At the hybrid DFT (HSE06) level, CuAgO3 [C2] shows a computed direct gap Eg,dir of 1.658 eV.
According to DFT (r2SCAN), Ca3GeO5 [P-43m] has a cell volume per atom of 14.4 Å³/atom.
According to hybrid DFT (HSE06), TaZnTl2 [P4/mmm] (remark: doubtful: it includes the strain energy of another functional's geometry) has an enthalpy of formation of 0.56 eV atom⁻¹.
At the DFT-PBEsol level, Y2AsBi [P4/mmm] shows an elastic tensor component C33 of 170.2 GPa, an elastic tensor component C44 of 28.15 GPa, a ν_VRH of 0.246, a speed of sound (longitudinal, polycrystalline) of 4.224 km s⁻¹, a transverse acoustic velocity vT in polycrystalline form of 2.452 km s⁻¹ and a Debye temperature (elastic) of 269.6 K.
According to r2SCAN50, Hf2Pt2S6TeSe [P1] has a computed energy band gap of 2.81 eV.
According to MS-B86bl, TiC [P63/mmc] has a cell volume per atom of 10.8 Å³/atom. In the lab, TiC (Fm-3m) shows a volume of 10.13 Å³/atom (diffraction).
According to PET-OMat-S (machine-learned potential), Ba2La2O5 [P21/c] (+1.5% biaxial strain in the (001) plane, other dimensions held) has a strain-induced change in total energy of 4.024 meV/atom and a mean in-plane stress σ∥ (positive = tensile) of 2.193 GPa.
According to HSE06+D3, CBrN [I4mm] (at 4 GPa) has a cell volume per atom of 20.3 Å³/atom.
According to hybrid DFT (HSE06), Pb3GeSe4 [R-3m] has a ρ_calc of 7.643 g/cm³, an average nearest-neighbour interatomic distance of 2.994 angstrom, a lattice parameter along the a axis of 4.255 angstrom, a lattice parameter c of 42.00 angstrom and a ⟨dNN⟩ (Ge site, 6-fold coordination) of 2.880 angstrom.
At the PBEsol+D3 level, CsAgGeF6 [P312] shows an elastic tensor component C33 of 21.78 GPa, an elastic tensor component C44 of 15.72 GPa, a ν_VRH of 0.364, a speed of sound (longitudinal, polycrystalline) of 3.123 km s⁻¹, a transverse acoustic velocity vT in polycrystalline form of 1.444 km s⁻¹ and a Debye temperature (elastic) of 182.6 K.
According to DFT (r2SCAN), Na2HgSiSe3Te [Cm] has a directional harmonic mean hole mass ⟨1/mh*⟩⁻¹ of 0.852 m₀.
According to r2SCAN+D3(BJ), C11H20N2S3 [P1] has a computed energy band gap of 2.51 eV.